DFT results

Task: estimate the r²SCAN result for the (110) surface plane of Ti3Sn2O10 (Cmm2, orthorhombic).
Answer: surface energy γ 1.1 J/m2

Task: estimate the r²SCAN result for VBe8Si7As12P4 (P1, triclinic) (remark: the magnetic order is undecided).
Answer: magnetization M 0.0 μ_B/atom

Q: What does the study of doping limits (r²SCAN, against HSE06's band edges) give for CuBe2GaTe4 (I-42m, tetragonal)?
A: The E_CBM − E_pin for n-type doping is 0.75 eV, the VBM-referenced Fermi energy at the hole-doping limit is 0.01 eV and the larger of the doping-limit offsets EC − E_lim(n) and E_lim(p) − EV is 0.75 eV.

Task: estimate the r²SCAN result for CrMnB3 (Cmcm, orthorhombic).
Answer: density ρ 5.75 g/cm^3, energy above the convex hull of competing phases 79 meV per atom, atomization energy per atom 5.38 eV per atom and D(EF) 0.45 per eV per atom

Task: estimate the r²SCAN result for Al5O7(OH) (P63mc).
Answer: position of the hole polaron level relative to the valence band edge 2.41 eV and self-trapping energy EST of a hole 0.968 eV

Q: What does r²SCAN give for Ba7CuRu16O48 (Cm, monoclinic)?
A: The volume is 15 Å3/atom.

Q: What does r²SCAN give for NaCl-type holmium bismuthide?
A: The formation energy per atom is -1.1 eV per atom.
Experiment gives it a formation enthalpy of -224 kJ/mol (powder, 298 K, high-temperature direct synthesis calorimetry).

Q: What does r²SCAN+rVV10 give for the (101) surface plane of olivine-type Er2ZnS4?
A: The surface energy γ is 0.9 J/m2.